Computed values

RbKRh2O4 (P-6m2) / HSE06 hybrid DFT / calculated minimum direct band gap: 3.50 eV / calculated energy gap including spin-orbit interaction: 3.20 eV
BaTiS4 (C2/c) / HSE06 hybrid DFT / calculated minimum direct band gap: 2.40 eV / calculated energy gap including spin-orbit interaction: 2.25 eV
Fr3HI2 (P-3m1) / HSE06 hybrid DFT / calculated minimum direct band gap: 3.89 eV / calculated energy gap including spin-orbit interaction: 3.62 eV / calculated SOC-corrected minimum direct gap: 3.83 eV
CsBa2I5 (Immm, orthorhombic) / r²SCAN+rVV10 / calculated minimum direct band gap: 3.52 eV / calculated energy gap including spin-orbit interaction: 3.20 eV
CoGaF5 (C2/c, monoclinic) / HSE06 hybrid DFT / calculated minimum direct band gap: 5.15 eV
SrCeCuSe2S (Cmcm) / HSE06 hybrid DFT / calculated minimum direct band gap: 2.31 eV
C9H18ClN (P21, monoclinic) / r²SCAN+rVV10 / calculated minimum direct band gap: 5.78 eV
Na3RuH7 (P42/mnm, tetragonal) / HSE06 hybrid DFT / calculated minimum direct band gap: 4.00 eV / calculated energy gap including spin-orbit interaction: 3.97 eV
C11H15N3O6 (P-1, triclinic) / HSE06 hybrid DFT / calculated minimum direct band gap: 2.66 eV / calculated energy gap including spin-orbit interaction: 2.65 eV
Cs2BaCd2S4 (C2/m) / HSE06 hybrid DFT / calculated minimum direct band gap: 2.87 eV / calculated energy gap including spin-orbit interaction: 2.83 eV
Pb2P2S6 (P21/c) / HSE06 hybrid DFT / calculated minimum direct band gap: 3.16 eV / calculated energy gap including spin-orbit interaction: 2.66 eV / calculated SOC-corrected minimum direct gap: 2.82 eV [lab value: band gap 2.6 eV, band gap 2.46 eV (monoclinic)]
PdC6N2H18Cl2 (C2/m, monoclinic) / HSE06 hybrid DFT / calculated minimum direct band gap: 3.97 eV / calculated energy gap including spin-orbit interaction: 3.90 eV
Tl3Ca2UTe6 (C2/m, monoclinic) / HSE06 hybrid DFT / calculated minimum direct band gap: 0.90 eV
Li3SbO3 (I-43m, cubic) / HSE06 hybrid DFT / calculated minimum direct band gap: 4.09 eV / calculated energy gap including spin-orbit interaction: 3.82 eV / calculated SOC-corrected minimum direct gap: 3.95 eV
SrP2O6 (P21/c, monoclinic) / r2SCAN meta-GGA / calculated minimum direct band gap: 6.37 eV
InGa2PaCl8 (P2/m, monoclinic) / HSE06 hybrid DFT / calculated minimum direct band gap: 2.16 eV / calculated energy gap including spin-orbit interaction: 1.97 eV / calculated SOC-corrected minimum direct gap: 1.99 eV
C2H6AlF4N5 (Fdd2) / HSE06 hybrid DFT / calculated minimum direct band gap: 5.79 eV / calculated energy gap including spin-orbit interaction: 5.72 eV
Sr2AlS8O28 (P21/c, monoclinic) / HSE06 hybrid DFT / calculated minimum direct band gap: 0.17 eV
TbFe3(BO3)4 (R32, rhombohedral) / HSE06 hybrid DFT (remark: 4f levels left out) / calculated minimum direct band gap: 3.78 eV
Rb2NaPaSe4 (P2/m) / HSE06 hybrid DFT / calculated minimum direct band gap: 2.40 eV / calculated energy gap including spin-orbit interaction: 2.07 eV / calculated SOC-corrected minimum direct gap: 2.18 eV
Al2Si2O7 (C2/c, monoclinic) / HSE06 hybrid DFT / calculated minimum direct band gap: 7.19 eV / calculated energy gap including spin-orbit interaction: 7.19 eV
Rb2KV2F7 (I4/mmm) / HSE06 hybrid DFT / calculated minimum direct band gap: 3.40 eV
Sr3Rh2O6 (R-3c, rhombohedral) / HSE06 hybrid DFT / calculated minimum direct band gap: 2.56 eV / calculated energy gap including spin-orbit interaction: 2.48 eV
Cs2NaAs (P63/mmc, hexagonal) / HSE06 hybrid DFT / calculated minimum direct band gap: 1.00 eV / calculated energy gap including spin-orbit interaction: 0.94 eV